Formula & Space group & System & Theory & Cell volume per atom [Å³/atom] & lab value \\
\hline
Cu2NiPbS4 & I-4 & +0.8% uniaxial strain along [001] & SevenNet-0 (machine-learned potential) & 20.1 & - \\
orthorhombic TaWMo₂Se₈ & Pmm2 & +2.4% biaxial strain in the (010) plane & PBE+D3(BJ) & 20.9 & - \\
trigonal ZnSnPbCl₆ & P312 & - & DFT-PBEsol & 26.0 & - \\
rhombohedral bismuth scandate & R3m & at 5 GPa & DFT-PBEsol & 13.7 & BiScO3 (C2) at ambient pressure: volume 13.73 Å³/atom (diffraction) \\
cubic TaSTe & F4̄3m & - & PET-OMat-S (machine-learned potential) & 24.8 & - \\
SrMn2BiO6 & I4mm & - & MACE-MPA-0 (machine-learned potential) & 12.4 & - \\
orthorhombic W₅GeSi₉ & Fmm2 & -3% biaxial strain in the (001) plane & MACE-MPA-0 (machine-learned potential) & 13.0 & - \\
cubic LiTe₂O₆ & Fd3̄m & - & DFT-r2SCAN & 15.4 & - \\